{"formula": "Pb3SeO6", "sg": "Cmcm", "xc": "rVV10", "formation energy [eV atom⁻¹]": -1.09}
{"formula": "trigonal Sn₂CGe", "sg": "P3m1", "xc": "MACE-MPA-0 (machine-learned potential)", "lowest zone-center optical phonon frequency (negative if imaginary) [cm-1]": 34.61}
{"formula": "orthorhombic GeSiCSn", "sg": "Pmm2", "xc": "PBE", "density of electronic states g(E) within roughly 0.2 eV on either side of the Fermi level [states/eV per atom]": 0.285, "average vF [10⁵ m/s]": 7.952}
{"formula": "TiTa2W2Cr", "sg": "C2/m", "xc": "PBEsol", "V/N [Å^3/atom]": 15.9}
{"formula": "monoclinic Pt₃CoGeSi₃", "sg": "Pm", "xc": "PBE", "density of electronic states g(E) within roughly 0.2 eV on either side of the Fermi level [states/eV per atom]": 0.304}
{"formula": "hexagonal vanadium tantalum selenide (VTaSe₄)", "sg": "P6̄m2", "case": "+1.6% equibiaxial strain in (0001)", "xc": "PBE+D3(BJ)", "computed electronic band gap [eV]": 0.00}
{"formula": "tetragonal Al₂Ga₂B₃As₇", "sg": "I4̄m2", "case": "+2.4% uniaxial strain parallel to [100]", "xc": "revTPSS", "computed direct band gap [eV]": 0.424}
{"formula": "1T-WTe2", "sg": "P-3m1", "xc": "MACE-MPA-0 (machine-learned potential)", "remark": "doubtful: it includes the strain energy of another functional's geometry", "energy relative to the Pmn21 phase [meV/atom]": 184.6}
{"formula": "RbCo2As2", "sg": "I4/mmm", "case": "on the lattice of CsCo2As2", "xc": "r2SCAN", "density of electronic states g(E) within roughly 0.2 eV on either side of the Fermi level [states/eV per atom]": 0.499}
{"formula": "monoclinic yttrium scandium indium nitride (YScIn₂N₄)", "sg": "C2/m", "xc": "LDA", "computed electronic band gap [eV]": 1.66}
{"formula": "hexagonal ReWSe₂Te₂", "sg": "P6̄m2", "xc": "MS2", "magnetic moment [μB/atom]": 0.00}
{"formula": "tetragonal VN (vanadium nitride)", "sg": "I4/mmm", "xc": "PBE", "crystallographic density Dx [g cm⁻³]": 6.175, "nearest-neighbor distance averaged over all atoms [angstrom]": 2.057, "unit-cell parameter a [angstrom]": 2.909, "cell length c [angstrom]": 4.127, "mean distance between the vanadium site and the 6 closest atoms [angstrom]": 2.059, "measured": "VN (B1 rock-salt, Fm-3m): density 6.102 g/cm³ (calculated from X-ray lattice constant)"}
{"formula": "rhombohedral ordered HgS₀.₅Se₀.₅", "sg": "R3̄m", "xc": "LAK", "density of electronic states g(E) within roughly 0.2 eV on either side of the Fermi level [states/eV per atom]": 0.449, "average vF [10⁵ m/s]": 4.657}
{"formula": "cubic perovskite strontium stannate", "xc": "rigid-ion Morse (force field)", "V/N [Å^3/atom]": 13.5, "measured": "SrSnO3 (Pnma): volume 13.13 Å³/atom (diffraction)"}
{"formula": "rhombohedral ordered K₀.₅Li₀.₅NbO₃", "sg": "R3", "xc": "MACE-MPA-0 (machine-learned potential)", "elastic stiffness constant C44 [GPa]": 17.81, "ν (Hill average)": 0.262, "longitudinal sound speed in the polycrystalline material [km/s]": 4.946, "polycrystalline shear wave velocity [km/s]": 2.807, "Debye temperature from elastic wave velocities [K]": 375.9}
{"formula": "hexagonal intermetallic IrRhPt₆", "sg": "P6̄m2", "case": "-1.2% equibiaxial strain in (0001)", "xc": "r2SCAN", "V/N [Å^3/atom]": 14.9}